Calculated properties

YCu₄In (space group F4̄3m) was studied in PET-OMAD-S (machine-learned potential), where its longitudinal speed of sound in a polycrystal equals 4.487 km/s, its transverse speed of sound in a polycrystal equals 2.454 km/s and its elastic Debye temperature equals 329.6 K. When it is measured, the Debye temperature is 330 K (calorimetric, relaxation calorimetry). ordered MoOBr₀.₅Cl₃.₅ (space group P1) was studied in r2SCAN+rVV10 (remark: doubtful), where its hole mass (harmonic mean over directions) equals 6.704 m_e. Within r2SCAN meta-GGA, CoGa2 (space group P4/mmm) (-1% biaxial strain in the (110) plane) is found to have a density of states within about 0.2 eV of the Fermi level of 0.503 states/eV per atom, a mean Fermi velocity of 5.554 10⁵ m/s, a Drude plasma energy (mean over directions) of 5.931 eV, a resistivity times mean free path, ρλ (mean over directions) of 9.409 10⁻¹⁶ Ω m², an energy relative to the unstrained cell of 2.214 meV/atom and a mean in-plane stress, positive in tension of -2.512 GPa. Cs3TaS4 (space group I-43m) (on the lattice of Tl3TaS4) was studied in DFT (PBEsol) (remark: without LO-TO splitting), where its top optical phonon equals 425 cm⁻¹.